Calculated properties

Calculations on trigonal GeSi5 [P3m1, No. 156] with DFT-r2SCAN yield an atomic volume of 20.5 Å³ per atom.
Calculations on VFeSb [F-43m] (at 2.5 GPa) with DFT-HSE06 yield an atomic volume of 15.3 Å³ per atom.
With LAK, we obtain for α-AgGaO2 [R-3m] (-1% biaxial strain in the (0001) plane) an atomic volume of 12.3 Å³ per atom. Measurements on unstrained AgGaO2 (Pna21) find a volume of 13.59 Å³/atom (293 K, diffraction).
With rev-vdW-DF2, we obtain for calcia ([110] axis strained uniaxially by -0.8%) an atomic volume of 13.9 Å³ per atom. In the lab, unstrained CaO (Fm-3m) shows a volume of 13.95 Å³/atom (298 K, diffraction).
Calculations on hexagonal TaCu2 [P6/mmm, No. 191] with DFT-PBEsol yield an atomic volume of 13.3 Å³ per atom.
With N12, we obtain for VGeAs [I4mm] an atomic volume of 14.0 Å³ per atom.
Calculations on tetragonal Ag4OSe [P4mm, No. 99] with DFT-PBEsol yield an atomic volume of 20.2 Å³ per atom.
With PET-OMAD-S (machine-learned potential), we obtain for zinc-blende Sn0.5Ge0.5 (P = 1 GPa) an atomic volume of 28.0 Å³ per atom.
Calculations on orthorhombic Be2HgSSe2 [Cmc2_1, No. 36] with DFT-PBEsol yield an atomic volume of 19.0 Å³ per atom.
Calculations on monoclinic Lu2C3N6 [C2/m, No. 12] with DFT-PBEsol yield an atomic volume of 11.8 Å³ per atom. Experiment gives Lu2C3N6 (R32) a volume of 15.16 Å³/atom (293 K, diffraction).
With DFT-HSE06, we obtain for monoclinic MgRuO4F [C2/m, No. 12] an atomic volume of 15.6 Å³ per atom.
With PET-OMAD-S (machine-learned potential), we obtain for cubic ordered Mg0.5Zn0.5Pt3 [Fm-3m, No. 225] an atomic volume of 14.8 Å³ per atom.
Calculations on rhombohedral BeCd3STe3 [R3m, No. 160] with DFT-PBEsol yield an atomic volume of 28.6 Å³ per atom.
With HISS, we obtain for triclinic AgZnInSe3 [P1, No. 1] an atomic volume of 26.0 Å³ per atom.
Calculations on rhombohedral Cd3S2Se [R3m, No. 160] with DFT-r2SCAN yield an atomic volume of 26.5 Å³ per atom.
With DFT-r2SCAN, we obtain for orthorhombic LuCuOS [Cmme, No. 67] an atomic volume of 15.5 Å³ per atom.
Calculations on rhombohedral KIrS2 [R3m, No. 160] ([0001] axis strained uniaxially by -1.5%) with SCAN yield an atomic volume of 19.7 Å³ per atom.
With N12, we obtain for Zn2GeO4 [Imma] an atomic volume of 10.4 Å³ per atom. Measurements on Zn2GeO4 (R-3) find a volume of 13.41 Å³/atom (diffraction).
With PET-OMat-S (machine-learned potential), we obtain for tetragonal CaPtFeSi2 [I-4m2, No. 119] an atomic volume of 16.3 Å³ per atom.
Calculations on monoclinic Sn2GePb5 [Pm, No. 6] (+4.5% (001) biaxial strain) with PET-OMat-S (machine-learned potential) yield an atomic volume of 41.5 Å³ per atom.
Calculations on trigonal zinc(II) oxide [P3m1, No. 156] (-1.2% (0001) biaxial strain) with DFT-PBEsol yield an atomic volume of 11.6 Å³ per atom. Experiment gives unstrained ZnO (P63mc) a volume of 11.90 Å³/atom (293 K, diffraction).
Calculations on Y2PdAg [P4/mmm] with PET-OMAD-S (machine-learned potential) yield an atomic volume of 21.8 Å³ per atom.
With HSE12s, we obtain for tetragonal VRuCo2 [P4/mmm, No. 123] an atomic volume of 11.3 Å³ per atom.
With DFT-PBEsol, we obtain for LiNbO3-type zinc metagermanate ([11-20] axis strained uniaxially by -1%) an atomic volume of 9.5 Å³ per atom.
Calculations on TiNbAlC [P-6m2] with DFT-r2SCAN yield an atomic volume of 14.1 Å³ per atom.
With DFT-HSE06, we obtain for cubic Si4GeC3 [P-43m, No. 215] an atomic volume of 12.6 Å³ per atom.
Calculations on hexagonal TiPdGe [P-62m, No. 189] with DFT-PBEsol yield an atomic volume of 15.2 Å³ per atom. Experimentally, it has a volume of 15.52 Å³/atom (293 K, diffraction).
Calculations on AgTlSe [Pnma] (-1.6% biaxial strain in the (010) plane) with DFT-r2SCAN yield an atomic volume of 24.4 Å³ per atom. When unstrained AgTlSe (Pnma) is measured, the volume is 25.11 Å³/atom (diffraction).
With DFT-PBEsol, we obtain for Cu3ScS4 [Cmmm] an atomic volume of 15.2 Å³ per atom.
Calculations on L12 Ni3Co [Pm-3m, No. 221] with DFT-PBEsol yield an atomic volume of 10.4 Å³ per atom.
Calculations on tetragonal Hf2TiAg [P4/mmm, No. 123] with DFT-r2SCAN yield an atomic volume of 19.5 Å³ per atom.
Calculations on orthorhombic silicon(IV) sulfide [Ibam, No. 72] ([100] axis strained uniaxially by -3%) with rVV10 yield an atomic volume of 24.2 Å³ per atom. As measured, unstrained SiS2 (Ibam) has a volume of 24.65 Å³/atom (diffraction).